{"formula": "Ti2AuNi3Al2", "sg": "P-4m2", "xc": "MACE-MPA-0 (machine-learned potential)", "cell volume per atom [Å3/atom]": 13.7}
{"formula": "SbGa3N3As", "sg": "Cm", "xc": "PBEsol", "cell volume per atom [Å3/atom]": 15.0}
{"formula": "γ-CsPbI3", "sg": "Pnma, no. 62", "case": "uniaxial strain ε = -0.8% along [100]", "measured": "unstrained CsPbI3 (Pnma): volume 44.39 Å³/atom (293 K, diffraction)", "xc": "HSE06", "cell volume per atom [Å3/atom]": 47.4}
{"formula": "Al6P2AsSb3", "sg": "P3m1", "xc": "HISS", "cell volume per atom [Å3/atom]": 24.9}
{"formula": "RuIrCu", "sg": "P4/nmm, no. 129", "xc": "r2SCAN", "cell volume per atom [Å3/atom]": 13.2}
{"formula": "SrH2SnO2BrCl", "sg": "Cm, no. 8", "xc": "AM05", "cell volume per atom [Å3/atom]": 18.4}
{"formula": "MgTaRh2", "sg": "P4/mmm, no. 123", "xc": "PET-OMat-S (machine-learned potential)", "cell volume per atom [Å3/atom]": 15.9}
{"formula": "AgGaSe2", "sg": "P4_2/m, no. 84", "measured": "AgGaSe2 (I-42d): volume 24.26 Å³/atom (diffraction)", "xc": "WC", "cell volume per atom [Å3/atom]": 29.7}